Cr3MoO6 (R3) by r2SCAN+U → incompressibility 222 GPa
Ag2CuSbSe4 (I-42m) by r2SCAN → incompressibility 54 GPa
Y2W2O7 (R3m) by r2SCAN → incompressibility 181 GPa
BaSr2Zn4 (Immm) by r2SCAN → incompressibility 28 GPa
RuSn2 (I4/mcm) by PBEsol → incompressibility 137 GPa
Cs3Au7 (Cmmm) by r2SCAN → incompressibility 51 GPa
LaCoN3 (P21/c) by r2SCAN → incompressibility 129 GPa
BaGeTeO6 (P-6c2) by r2SCAN+rVV10 → incompressibility 110 GPa
BaMg2Cl6 (P-31m) by r2SCAN → incompressibility 33 GPa
K2CuAs (Cmcm) by r2SCAN+rVV10 → incompressibility 25 GPa
Er2Si4CN6 (P21/c) by r2SCAN → incompressibility 182 GPa [experimental value: bulk modulus 163 GPa (nitridocarbidosilicate, powder, high-pressure experiment)]
VFeCo4Ga2 (I41/amd) by r2SCAN → incompressibility 205 GPa
Ca3VO6 (Cmc21) by r2SCAN → incompressibility 76 GPa
Sc2InAl (P4/mmm) by r2SCAN → incompressibility 77 GPa
K2GeSi6O15 (P-1) by r2SCAN → incompressibility 76 GPa
SbS2 (P21) by r2SCAN+rVV10 → incompressibility 20 GPa
Ru5Rh3 (Pmm2) by r2SCAN+rVV10 → incompressibility 328 GPa
Hg3BeS4 (I-42m) by r2SCAN → incompressibility 67 GPa
Hf4Fe4Ge7 (I4/mmm) by r2SCAN → incompressibility 140 GPa
Zr3TiZn4 (P4/mmm) by r2SCAN → incompressibility 113 GPa
GaBi2Te (P4/mmm) by r2SCAN+rVV10 → incompressibility 50 GPa
Mg2Si3O8 (C2/m) by r2SCAN+rVV10 → incompressibility 198 GPa
CsAuSiS3 (C2/m) by r2SCAN+rVV10 → incompressibility 16 GPa
Pb2EuI6 (P-31m) by r2SCAN+rVV10 → incompressibility 14 GPa